{"compound": "cadmium chromate (CdCrO4)", "space_group": "I4_1/a", "method": "r2SCAN", "mean atomic volume [Å3/atom]": 12, "measured": "CdCrO4 (Cmcm): volume 14.29 Å³/atom (diffraction)"}
{"compound": "Ba3ScBi3", "space_group": "Cmce", "method": "HSEsol", "mean atomic volume [Å3/atom]": 41}
{"compound": "Zn2Ga2O5", "space_group": "R3m", "method": "HSE06", "mean atomic volume [Å3/atom]": 11}
{"compound": "In7AlP8", "space_group": "F-43m", "method": "HSE06", "mean atomic volume [Å3/atom]": 25}